First-principles data

Measurements on undoped MgSiAs2 (I-42d) find a band gap of 1.83 eV.
Task: estimate the WC result for a Pd atom occupying a Si lattice site in chalcopyrite magnesium silicon arsenide (1 in 16) (remark: doubtful: the moment doesn't fit the electron count, so bands are partly filled on this k-mesh).
Answer: theoretical largest energy gap near the Fermi level 0.516 eV and theoretical energy gap between occupied and unoccupied states 0.000 eV

Task: estimate the rev-vdW-DF2 result for La3InO3 [C2/m, #12] (remark: doubtful).
Answer: D(E) averaged from about 0.4 eV below to about 0.4 eV above E_F 0.311 states/eV per atom

Q: What does PBEsol give for a Si atom occupying a W lattice site in WAl12 [Im-3, #204] (1 in 4)?
A: The D(E) averaged from about 0.4 eV below to about 0.4 eV above E_F is 0.332 states/eV per atom.

Task: estimate the r2SCAN result for SnZr2STe4Se [Cm, #8] (remark: doubtful: it relaxed to a cell whose proportions differ from the given one's by over 8%).
Answer: V/N 32 Å3/atom

Q: What does PBEsol give for a sheet of InSbTe2?
A: The WF is 4.0 eV.

Task: estimate the r2SCAN+D4 result for the (11-20) surface of Rb2NaAs [P63/mmc] (10.8 Å film).
Answer: CBM depth below vacuum 2.2 eV

Q: What does HSE06 give for a neutral vacant Ge site in La2AlGe2 [P4/mbm, #127] (30-atom cell)?
A: The D(E) averaged from about 0.4 eV below to about 0.4 eV above E_F is 0.404 states/eV per atom.

Task: estimate the PBEsol result for an In atom occupying a Cd lattice site (site 1 of 3) in Cd3ZnSe2Te2 [Pmm2, #25] (1 in 12).
Answer: theoretical largest energy gap near the Fermi level 0.320 eV and theoretical energy gap between occupied and unoccupied states 0.000 eV

Task: estimate the PBEsol result for ZnMn2SnO6 [R3, #146].
Answer: max. atomic spin moment m_s 3.723 μ_B

Task: estimate the HSE06 result for a neutral Sb-on-Ga antisite (next to 2 As and 2 Sb) in In2Ga2As3Sb [Pmm2, #25] (32-atom cell).
Answer: theoretical largest energy gap near the Fermi level 0.426 eV, theoretical energy gap between occupied and unoccupied states 0.426 eV, net magnetic moment of the simulation cell (spin only) 0.000 μ_B and max. atomic spin moment m_s 0.000 μ_B

Q: What does PBEsol give for Rh2Sn3 [P63/mmc]?
A: The formation energy per atom is -0.4 eV per atom.

Q: What does r2SCAN0 give for a neutral vacant N site in Ba2RuN2 [I4/mmm, #139] (25-atom cell)?
A: The theoretical largest energy gap near the Fermi level is 0.816 eV, the theoretical energy gap between occupied and unoccupied states is 0.816 eV, the net magnetic moment of the simulation cell (spin only) is 3 μ_B and the max. atomic spin moment m_s is 1.010 μ_B.

Q: What does HSE06 give for a neutral In-on-Sn antisite (5-fold site) in Ba2In4GeSn3 [P-4m2, #115] (30-atom cell)?
A: The D(E) averaged from about 0.4 eV below to about 0.4 eV above E_F is 0.284 states/eV per atom.

Task: estimate the SOGGA result for In substituting for Hg in MnHgTe2 [R-3m] (1 in 7) (remark: doubtful: it includes the strain energy of another functional's geometry).
Answer: substitutional energy -0.1 eV

Q: What does HSE12s give for imiterite (Ag2HgS2) [P21/c]?
A: The theoretical minimum direct band gap is 1.577 eV.

Task: estimate the LDA result for a neutral As-on-Al antisite in In3AlAs4 [P3m1, #156] (32-atom cell, from the pure elements) (remark: doubtful: it includes the strain energy of another functional's geometry).
Answer: energy of formation 1.7 eV

Q: What does r2SCAN+SOC give for a neutral Ti-on-Te antisite (next to 3 Hf) in a sheet of Hf2TiTe6 (27-atom cell) (remark: doubtful)?
A: The WF is 4.7 eV.

Task: estimate the r2SCAN result for a neutral Ni-on-Mg antisite in MgPt2Ni [P4/mmm] (32-atom cell, from the pure elements).
Answer: energy of formation 1.6 eV

Task: estimate the HSE06 result for a neutral Si vacancy (4-fold site) in Pt2GeSi2 [P-1] (30-atom cell).
Answer: D(E) averaged from about 0.4 eV below to about 0.4 eV above E_F 0.263 states/eV per atom

Q: What does LDA give for the InAl2NP2 (100) surface [Imm2, #44] (5.6 Å film)?
A: The E_vac − E_VBM is 5.6 eV.

Task: estimate the PBEsol result for the Hf4SbAs2P (11-20) surface [P-6m2, #187] (3.8 Å film).
Answer: WF 4.6 eV

Q: What does PBEsol give for a Bi atom occupying a Ti lattice site in magnesium fluorotitanate [P-31c, #163] (1 in 6)?
A: The net magnetic moment of the simulation cell (spin only) is 1 μ_B and the max. atomic spin moment m_s is 0.243 μ_B.

Q: What does SevenNet-0 (machine-learned potential) give for a Ga atom occupying a Ge lattice site (site 2 of 4) in Ta5V5Ge6 [Amm2, #38] (1 in 12)?
A: The substitutional energy is 0.3 eV.

Q: What does PET-OMat-S (machine-learned potential) give for the Ti6RuFe (100) surface [I4/mmm, #139] (6.3 Å film)?
A: The surface energy per unit area is 1.8 J/m².